First-principles data

YTi2N3 (yttrium titanium nitride) in No. 139 (at p = 4.5 GPa) was studied in DFT-PBEsol, where its volume equals 10.8 Å³/atom.
ScPtPd2 intermetallic in No. 123 (at p = 15 GPa) was studied in DFT-r2SCAN, where its volume equals 14.6 Å³/atom.
Within OFR2, Nb2CN in No. 44 is found to have a volume of 11.1 Å³/atom.
Within DFT (LDA), Ti3Mo3Ge2Si in No. 189 is found to have a volume of 14.9 Å³/atom.
cubic HgTe in No. 216 ((110)-plane biaxial strain: +0.5%) was studied in PET-OMat-S (machine-learned potential), where its volume equals 37.3 Å³/atom. In experiments on unstrained HgTe (F-43m), the volume is 33.50 Å³/atom (diffraction).
Within r2SCAN+D3(BJ), KCuO (potassium copper oxide) in No. 139 ((001)-plane biaxial strain: +3%) is found to have a volume of 19.9 Å³/atom. As measured, unstrained KCuO (I4/mmm) has a volume of 19.82 Å³/atom (diffraction).
Within DFT-r2SCAN, Ag5Cu intermetallic in No. 123 is found to have a volume of 16.3 Å³/atom.
Within DFT-PBEsol, ordered NaCd0.5Zn1.5Al0.5Ga0.5Se4 in No. 1 is found to have a volume of 25.2 Å³/atom.